Simulation summary

Ga₂SiO₅ (Cmcm, #63) was studied in HSE06, where its theoretical band gap equals 5.13 eV.
Within r²SCAN, the (112̄0) face of Ga₄BAs₄Sb (R3m, #160) (film 7.9 angstroms in thickness) is found to have a theoretical band gap of 1.02 eV.
Within HSE03, S (C2221) is found to have a theoretical band gap of 2.44 eV. In experiments on S (Fddd), the band gap is 2.65 eV (298 K).
The (100) surface of TaCo4Al3 (I4/mmm) (8.2 Å film) was studied in HSE06, where its theoretical band gap equals 0.00 eV.
Within PBEsol, the (100) face of YCo₂Ge₂ (yttrium cobalt germanide) (P4/nmm, #129) (film 4.0 angstroms in thickness) is found to have a theoretical band gap of 0.00 eV.
The (010) face of Pb₂FeBiO₆ (lead iron bismuth oxide) (C2/m, #12) (film 8.5 angstroms in thickness) was studied in PBEsol (remark: not the ground state), where its theoretical band gap equals 0.00 eV.
Within HSE12, the (010) face of CaBiS₂Br (C2/m, #12) (film 4.0 angstroms in thickness) is found to have a theoretical band gap of 3.77 eV.
Within optPBE-vdW, the (010) face of CaZn₂Sb₂ (calcium zinc antimonide) (Amm2, #38) (film 12.9 angstroms in thickness) is found to have a theoretical band gap of 0.00 eV. In the lab, bulk CaZn2Sb2 (P-3m1) shows a band gap of 0.26 eV (polycrystal, thermal gap from the Seebeck maximum).